Computed values

Calculations on In4Te3 in Pnnm with LDA yield a calculated smallest direct band-gap energy Eg,dir of 0.08 eV. In the lab, it shows a band gap of 0.48 eV.
Calculations on Cs2MgGe3Se8 in P212121 with HSEsol yield a ΔEf of -0.82 eV atom⁻¹.
With r2SCANh, we obtain for perovskite PrScO3 (at the r2SCAN geometry) (remark: 4f levels left out) a calculated band gap of 5.81 eV. When it is measured, the band gap is 4.74 eV.
With HSE06, we obtain for stannite-type Cu2ZnSnSe4 a ΔEf of -0.53 eV atom⁻¹. As measured, Cu2ZnSnSe4 (I-4) has a formation enthalpy of -392 kJ/mol, or -0.5079 eV/atom (calorimetry of direct synthesis from the elements).
With PBE, we obtain for celestine (SrSO4) a ΔEf of -2.20 eV atom⁻¹. Experimentally, SrSO4 (Pnma) has a formation enthalpy of -1453.2 kJ/mol (celestite, 298.15 K).
With LAK, we obtain for the cesium tin iodide CsSnI3 in Pnma, orthorhombic (remark: it relaxed far from the starting structure) a calculated band gap of 1.34 eV.
With HSE06, we obtain for Pb3Bi(PO4)3 in Cc, monoclinic (at the r2SCAN geometry) a calculated band gap of 5.08 eV.
With revTPSS, we obtain for MnPSe3 in R-3, rhombohedral (remark: it relaxed far from the starting structure) a site-resolved spin magnetic moment of Mn of 4.26 μ_B. Experiment gives MnPSe3 (R-3) an ordered moment of 3.6 μB (for Mn, 1.5 K, neutron powder diffraction).
Calculations on reedmergnerite (NaSi3BO8) with MS2 yield a calculated smallest direct band-gap energy Eg,dir of 5.81 eV.
With PBE, we obtain for β-GaS a ΔEf of -0.65 eV atom⁻¹. Measurements on it find a formation enthalpy of -194.1 kJ/mol (298 K).
Calculations on CaGeO3 perovskite in Pnma, orthorhombic with PBEsol, at 300 K with vibrations, on the crystal relaxed again in that yield an average volume per atom of 10.5 Å³ per atom. When it is measured, the volume is 10.32 Å³/atom (diffraction).
Calculations on perovskite KMgF3 in Pm-3m with rev-vdW-DF2 yield a calculated smallest direct band-gap energy Eg,dir of 7.48 eV.
Calculations on M-type hexaferrite BaFe12O19 with PBE+U yield an average volume per atom of 11.3 Å³ per atom. Measurements on BaFe12O19 (P63/mmc) find a volume of 10.75 Å³/atom (diffraction).
Calculations on the manganese oxide Mn2O3 in Pbca, orthorhombic with vdW-DF3-opt2 yield a site-resolved spin magnetic moment of Mn of 3.21 μ_B. Experiment gives it an ordered moment of 3.5 μB (for Mn, 2 K, neutron powder diffraction).
Calculations on double perovskite Cs2NaFeCl6 with PBE+U (remark: in its own antiferromagnetic order) yield a net magnetic moment μ of 0.00 μB per atom.
With BEEF-vdW, we obtain for the molybdenum bromide MoBr3 in Pmmn, orthorhombic (remark: in its own antiferromagnetic order) a net magnetic moment μ of 0.00 μB per atom.